Calculated properties

When LiCl (Fm-3m) is measured, the shear modulus is 20.04 GPa (rock salt, 300 K, Hill average of single-crystal constants, ultrasonic pulse), the Young's modulus is 47.97 GPa (NaCl structure, polycrystal, 298 K, Voigt-Reuss-Hill average of single-crystal constants, from single-crystal elastic constants), the C11 is 48.99 GPa (NaCl type, single crystal, 299 K, adiabatic), the C12 is 23.1 GPa (single crystal, 300 K) and the C44 is 24.95 GPa (B1, single crystal, 298 K, adiabatic). r2SCAN gives rock salt LiCl (space group Fm-3m) a shear modulus (VRH average) of 24.08 GPa, an isotropic Young's modulus in the Voigt–Reuss–Hill (VRH) scheme of 59.20 GPa, a second-order elastic constant C11 of 64.60 GPa, a second-order elastic constant C12 of 22.40 GPa and a second-order elastic constant C44 of 26.29 GPa.
PET-OMat-S (machine-learned potential) predicts that InB2P2As (space group I-4m2) has a shear modulus (VRH average) of 64.75 GPa, an isotropic Young's modulus in the Voigt–Reuss–Hill (VRH) scheme of 160.9 GPa, a second-order elastic constant C11 of 185.9 GPa, a second-order elastic constant C12 of 45.28 GPa, a second-order elastic constant C13 of 69.68 GPa and a second-order elastic constant C33 of 198.4 GPa.
SevenNet-0 (machine-learned potential) gives the cadmium zinc oxide Cd4ZnO5 (space group R-3m) a shear modulus (VRH average) of 37.30 GPa, an isotropic Young's modulus in the Voigt–Reuss–Hill (VRH) scheme of 102.9 GPa, a second-order elastic constant C11 of 188.7 GPa, a second-order elastic constant C12 of 125.4 GPa, a second-order elastic constant C13 of 109.9 GPa and a second-order elastic constant C33 of 214.1 GPa.
MACE-MPA-0 (machine-learned potential) predicts that the lead aluminum hafnium oxide PbAl2HfO6 (space group P4/mmm) has a shear modulus (VRH average) of 102.3 GPa, an isotropic Young's modulus in the Voigt–Reuss–Hill (VRH) scheme of 255.6 GPa, a second-order elastic constant C11 of 286.6 GPa, a second-order elastic constant C12 of 143.2 GPa, a second-order elastic constant C13 of 105.7 GPa and a second-order elastic constant C33 of 254.2 GPa.
SevenNet-0 (machine-learned potential) gives B1 LaAs a shear modulus (VRH average) of 26.44 GPa, an isotropic Young's modulus in the Voigt–Reuss–Hill (VRH) scheme of 69.57 GPa, a second-order elastic constant C11 of 128.0 GPa, a second-order elastic constant C12 of 30.24 GPa and a second-order elastic constant C44 of 17.09 GPa.
Experiment gives unstrained GaAs (F-43m) a shear modulus of 46.6 GPa and a Young's modulus of 117 GPa. GFN1-xTB (tight binding) predicts that the gallium arsenide GaAs (space group P63mc) (keeping the InAs lattice) has a shear modulus (VRH average) of 23.31 GPa, an isotropic Young's modulus in the Voigt–Reuss–Hill (VRH) scheme of 53.65 GPa, a second-order elastic constant C11 of 58.67 GPa, a second-order elastic constant C12 of 11.37 GPa, a second-order elastic constant C13 of 7.02 GPa and a second-order elastic constant C33 of 62.44 GPa.
r2SCAN gives In2ScGaO6 (space group P-6m2) a shear modulus (VRH average) of 71.63 GPa, an isotropic Young's modulus in the Voigt–Reuss–Hill (VRH) scheme of 190.0 GPa, a second-order elastic constant C11 of 280.3 GPa, a second-order elastic constant C12 of 167.5 GPa and a second-order elastic constant C13 of 118.7 GPa.
SevenNet-0 (machine-learned potential) predicts that LaYSi2O7 (space group C2) has a shear modulus (VRH average) of 45.81 GPa, an isotropic Young's modulus in the Voigt–Reuss–Hill (VRH) scheme of 122.2 GPa, a Voigt-Reuss-Hill Poisson ratio ν_VRH of 0.334, a polycrystalline longitudinal sound velocity of 6.583 km/s, a transverse elastic wave velocity in the polycrystal of 3.289 km/s and a Debye temperature from elastic constants of 454.6 K.
PBE+D3(BJ) predicts that the tungsten molybdenum oxide WMoO4 (space group P-6m2) has a shear modulus (VRH average) of 59.11 GPa, an isotropic Young's modulus in the Voigt–Reuss–Hill (VRH) scheme of 149.8 GPa, a second-order elastic constant C11 of 505.5 GPa, a second-order elastic constant C12 of 173.8 GPa and a second-order elastic constant C13 of 9.95 GPa.
SevenNet-l3i5 (machine-learned potential) gives In2GaPAs2 (space group Cm) a shear modulus (VRH average) of 29.60 GPa and an isotropic Young's modulus in the Voigt–Reuss–Hill (VRH) scheme of 75.24 GPa.
PBEsol gives the Sr-Mg-Bi compound SrMg2Bi2 (space group P-3m1) a shear modulus (VRH average) of 23.55 GPa, an isotropic Young's modulus in the Voigt–Reuss–Hill (VRH) scheme of 58.14 GPa, a second-order elastic constant C11 of 70.01 GPa, a second-order elastic constant C12 of 23.32 GPa and a second-order elastic constant C13 of 20.47 GPa.
PET-MAD-S 1.6 (machine-learned potential) gives PbSiP2 (space group P3m1) a shear modulus (VRH average) of 9.17 GPa, an isotropic Young's modulus in the Voigt–Reuss–Hill (VRH) scheme of 23.77 GPa, a second-order elastic constant C11 of 93.44 GPa, a second-order elastic constant C12 of 28.56 GPa, a second-order elastic constant C13 of 2.03 GPa and a second-order elastic constant C33 of 10.66 GPa.
PET-OMat-S (machine-learned potential) predicts that the Pd-Co-Pt-Ni compound PdCoPt3Ni3 (space group Pmm2) has a shear modulus (VRH average) of 81.57 GPa and an isotropic Young's modulus in the Voigt–Reuss–Hill (VRH) scheme of 215.2 GPa.
MACE-MPA-0 (machine-learned potential) predicts that the Li-Ca-In compound LiCa2In (space group Fm-3m) has a shear modulus (VRH average) of 18.00 GPa, an isotropic Young's modulus in the Voigt–Reuss–Hill (VRH) scheme of 43.61 GPa, a second-order elastic constant C11 of 39.82 GPa, a second-order elastic constant C12 of 17.85 GPa, a second-order elastic constant C44 of 25.06 GPa and a Voigt-Reuss-Hill Poisson ratio ν_VRH of 0.211.
SevenNet-0 (machine-learned potential) gives the Ta-Ag-Cu compound Ta2AgCu3 (space group P3m1) a shear modulus (VRH average) of 23.27 GPa, an isotropic Young's modulus in the Voigt–Reuss–Hill (VRH) scheme of 65.94 GPa, a second-order elastic constant C11 of 177.5 GPa, a second-order elastic constant C12 of 162.9 GPa, a second-order elastic constant C13 of 79.30 GPa and a second-order elastic constant C33 of 196.7 GPa.
SevenNet-0 (machine-learned potential) gives the manganese nitride Mn4N (space group Pm-3m) a shear modulus (VRH average) of 61.15 GPa, an isotropic Young's modulus in the Voigt–Reuss–Hill (VRH) scheme of 169.4 GPa, a second-order elastic constant C11 of 350.7 GPa, a second-order elastic constant C12 of 192.6 GPa and a second-order elastic constant C44 of 51.44 GPa.
PET-MAD-S 1.6 (machine-learned potential) predicts that the tantalum niobium carbide Ta4NbC5 (space group P-6m2) has a shear modulus (VRH average) of 100.1 GPa, an isotropic Young's modulus in the Voigt–Reuss–Hill (VRH) scheme of 261.1 GPa, a second-order elastic constant C11 of 404.5 GPa, a second-order elastic constant C12 of 91.44 GPa, a second-order elastic constant C13 of 127.8 GPa and a second-order elastic constant C33 of 523.0 GPa.
PET-MAD-S 1.6 (machine-learned potential) gives CuNaClI (space group P4/mmm) a shear modulus (VRH average) of 15.01 GPa, an isotropic Young's modulus in the Voigt–Reuss–Hill (VRH) scheme of 39.44 GPa, a second-order elastic constant C11 of 85.68 GPa, a second-order elastic constant C12 of 37.74 GPa, a second-order elastic constant C13 of 15.97 GPa and a second-order elastic constant C33 of 40.08 GPa.
rev-vdW-DF2 gives Hg2SeS (space group P-4m2) a shear modulus (VRH average) of 11.14 GPa, an isotropic Young's modulus in the Voigt–Reuss–Hill (VRH) scheme of 31.06 GPa, a second-order elastic constant C11 of 69.91 GPa, a second-order elastic constant C12 of 31.28 GPa, a second-order elastic constant C13 of 44.38 GPa and a second-order elastic constant C33 of 56.90 GPa.
PET-OMat-S (machine-learned potential) predicts that the lithium vanadium telluride Li2VTe2 (space group P-4m2) has a shear modulus (VRH average) of 8.93 GPa, an isotropic Young's modulus in the Voigt–Reuss–Hill (VRH) scheme of 23.88 GPa, a second-order elastic constant C11 of 40.43 GPa, a second-order elastic constant C12 of 18.91 GPa, a second-order elastic constant C13 of 16.91 GPa and a second-order elastic constant C33 of 33.82 GPa.
PBE gives Y4As2Se3 (space group P-6m2) a shear modulus (VRH average) of 21.44 GPa, an isotropic Young's modulus in the Voigt–Reuss–Hill (VRH) scheme of 57.06 GPa, a second-order elastic constant C11 of 96.62 GPa, a second-order elastic constant C12 of 53.48 GPa, a second-order elastic constant C13 of 23.64 GPa and a second-order elastic constant C33 of 111.5 GPa.
PET-OMat-S (machine-learned potential) gives TiMo3Fe8 (space group P3m1) a shear modulus (VRH average) of 84.86 GPa, an isotropic Young's modulus in the Voigt–Reuss–Hill (VRH) scheme of 217.2 GPa, a second-order elastic constant C11 of 285.4 GPa, a second-order elastic constant C12 of 94.67 GPa, a second-order elastic constant C13 of 107.8 GPa and a second-order elastic constant C33 of 288.8 GPa.
As measured, InP (F-43m) has a shear modulus of 33 GPa and a Young's modulus of 86 GPa. PET-MAD-S 1.6+D3(BJ) (machine-learned potential) predicts that wurtzite InP has a shear modulus (VRH average) of 29.55 GPa, an isotropic Young's modulus in the Voigt–Reuss–Hill (VRH) scheme of 77.31 GPa, a second-order elastic constant C11 of 109.8 GPa, a second-order elastic constant C12 of 52.17 GPa, a second-order elastic constant C13 of 37.36 GPa and a second-order elastic constant C33 of 131.5 GPa.
SevenNet-0 (machine-learned potential) gives the tungsten niobium silicide WNbSi2 (space group Pmc21) a shear modulus (VRH average) of 50.49 GPa, an isotropic Young's modulus in the Voigt–Reuss–Hill (VRH) scheme of 139.8 GPa, a Voigt-Reuss-Hill Poisson ratio ν_VRH of 0.384, a polycrystalline longitudinal sound velocity of 5.403 km/s, a transverse elastic wave velocity in the polycrystal of 2.344 km/s and a Debye temperature from elastic constants of 319.3 K.